First-principles data

Ag2 Hf1 Rb2 S4 (C222) by GW (G0W0 from HSE06) => theoretical smallest valence-to-conduction band gap at the same k-point 3.909 eV
vacancy-ordered double perovskite rubidium hexachlorostannate (Fm-3m) by GW (G0W0 from PBE) => theoretical smallest valence-to-conduction band gap at the same k-point 5.006 eV [expt.: optical gap = 4.42 eV (powder, diffuse reflectance)]
Ag1 Au1 La6 O12 (C2/m), -4.5% equibiaxial strain in (001) by DFT-HSE06 => theoretical smallest valence-to-conduction band gap at the same k-point 2.715 eV, strain-induced change in total energy 55.71 meV/atom, mean in-plane stress σ_∥ (positive = tensile) -13.02 GPa
t-hafnium oxide, [001], [110] shear strain component = +4.5% by MS2 => theoretical smallest valence-to-conduction band gap at the same k-point 5.060 eV [expt.: unstrained HfO2 (phase not stated): smallest direct gap = 5.9 eV]
Cd1 Mg1 Se2 (Amm2) by DD-r2SCANH => theoretical smallest valence-to-conduction band gap at the same k-point 2.903 eV, median optical excitation energy 7.165 eV
CsKSnF6 (P312), on the lattice of CsTlSnF6 by DFT (LDA) => theoretical smallest valence-to-conduction band gap at the same k-point 5.306 eV
Cd3 S5 Se1 Zn3 (P1) by DFT-r2SCAN => theoretical smallest valence-to-conduction band gap at the same k-point 1.928 eV
C16H10ZnN4O2 (P-1), at p = 4 GPa by PBE0 => theoretical smallest valence-to-conduction band gap at the same k-point 3.957 eV
gallium antimonide, under biaxial strain of -2.4% in the (001) plane, other dimensions fixed by DFT-HSE06 => theoretical smallest valence-to-conduction band gap at the same k-point 0.970 eV [expt.: unstrained GaSb (F-43m): band gap = 0.67 eV]
GaSiO3 (P-31m) by DFT (LDA) => theoretical smallest valence-to-conduction band gap at the same k-point 3.794 eV
orthorhombic WSnO4 by vdW-DF-C09 => theoretical smallest valence-to-conduction band gap at the same k-point 1.496 eV [expt.: WSnO4 (β, P213): band gap = 2.7 eV (approximate)]
As3 Ga2 In2 P1 (F-43m) by revTPSS (remark: doubtful: the gap is so narrow that the bands may be crossed or inverted) => theoretical smallest valence-to-conduction band gap at the same k-point 0.072 eV
Sb3 Sc1 Se4 Te2 (Cm), [010] axis strained uniaxially by -1% by revPBE0 => theoretical smallest valence-to-conduction band gap at the same k-point 1.815 eV
C6H16O14 (P-1) by HISS => theoretical smallest valence-to-conduction band gap at the same k-point 8.041 eV, hole conductivity effective mass (directional harmonic mean) 1.659 mₑ
scheelite-type lutetium orthovanadate, [110] axis strained uniaxially by +2% by DFT-HSE06 => theoretical smallest valence-to-conduction band gap at the same k-point 4.042 eV, median optical excitation energy 8.317 eV [expt.: unstrained LuVO4 (I41/amd): band gap = 3.8 eV (single crystal)]
C10H10AuN2S8 (P-1) by optB88-vdW => theoretical smallest valence-to-conduction band gap at the same k-point 0.182 eV
Cu1 F1 Se1 Sr1 (P4/nmm) by DFT-HSE06 => theoretical smallest valence-to-conduction band gap at the same k-point 2.662 eV, hole conductivity effective mass (directional harmonic mean) 0.677 mₑ [expt.: Cu1 F1 Se1 Sr1 (P4/nmm): optical gap = 2.8 eV (at an unstated temperature, by optical transmission, on a film)]
ZrSi5Ge6 (C222) by DFT-r2SCAN => theoretical smallest valence-to-conduction band gap at the same k-point 0.543 eV
Cd5 O1 Te4 (I-4m2), [001] axis strained by -3.6%, remaining dimensions unchanged by evGW0@PBEsol => theoretical smallest valence-to-conduction band gap at the same k-point 1.203 eV
ZnLuAlSe4 (I-4) by HSEsol => theoretical smallest valence-to-conduction band gap at the same k-point 3.544 eV, median optical excitation energy 6.308 eV
chalcopyrite MgSiP2 (I-42d), -1.5% uniaxial strain along [110] by MS-B86bl => theoretical smallest valence-to-conduction band gap at the same k-point 1.703 eV [expt.: unstrained MgSiP2 (chalcopyrite, I-42d): band gap = 2.34 eV (UV-vis-NIR transmittance)]
Al1 As6 Ga4 In1 (Pmm2) by HSEsol => theoretical smallest valence-to-conduction band gap at the same k-point 1.190 eV, median optical excitation energy 4.636 eV
Ba1 I6 Sr1 Tl2 (R3), [0001] axis strained uniaxially by +1.5% by PBEsol+D3 (remark: doubtful: it relaxed to a cell whose proportions differ from the given one's by over 8%) => theoretical smallest valence-to-conduction band gap at the same k-point 3.506 eV
C1 I1 N1 (P4/nmm), lattice fixed to that of CBrN by r2SCAN+rVV10 => theoretical smallest valence-to-conduction band gap at the same k-point 4.614 eV
Al8N2AsP3Sb2 (C2) by GW (G0W0 from HSE06) => theoretical smallest valence-to-conduction band gap at the same k-point 1.812 eV, median optical excitation energy 5.331 eV
Rb2 Te5 (C2/m) by HSE12s => theoretical smallest valence-to-conduction band gap at the same k-point 1.299 eV
Cd1 Pb5 Se3 Te3 (P3m1), lattice fixed to that of Pb5ZnSe3Te3 by DFT-HSE06 => theoretical smallest valence-to-conduction band gap at the same k-point 1.046 eV
LaLuGeN2O2 (P3m1) by PBEsol+SOC => theoretical smallest valence-to-conduction band gap at the same k-point 1.434 eV
Al4Si3GeO14 (R-3m) by DFT-r2SCAN => theoretical smallest valence-to-conduction band gap at the same k-point 3.793 eV
Hf1 O3 Zn1 (R-3) by TASK => theoretical smallest valence-to-conduction band gap at the same k-point 5.823 eV
Ca3 N1 P2 Y1 (Immm), [001] axis strained uniaxially by -0.75% by DFT-HSE06 => theoretical smallest valence-to-conduction band gap at the same k-point 1.683 eV
Ag1 Lu1 Mo2 O8 (P-3m1), at p = 20 GPa by N12-SX => theoretical smallest valence-to-conduction band gap at the same k-point 3.919 eV [expt.: Ag1 Lu1 Mo2 O8 (scheelite-type, I41/a) at ambient pressure: band gap = 3.08 eV]